Computed values

Formula  Symmetry  System  Theory  Calculated bandgap energy [eV]  experiment
B-type scandia  C2/m, No. 12  +1.5% [001] uniaxial strain, lateral dimensions fixed  HSE06 hybrid DFT  5.19  unstrained Sc2O3 (Ia-3): band gap = 5.9 eV (single crystal)
low-cristobalite gallium phosphate  -  -  GGA-PBEsol  4.56  GaPO4 (P3121): band gap = 7.1 eV
LiAgSe  Cmme, No. 67  in the unit cell of LiAgS  B1WC  2.32  -
Pb$_{3}$SnSe$_{4}$  R$\bar{3}$m, No. 166  -3% biaxial strain parallel to (0001)  HSE06 hybrid DFT  0.00  -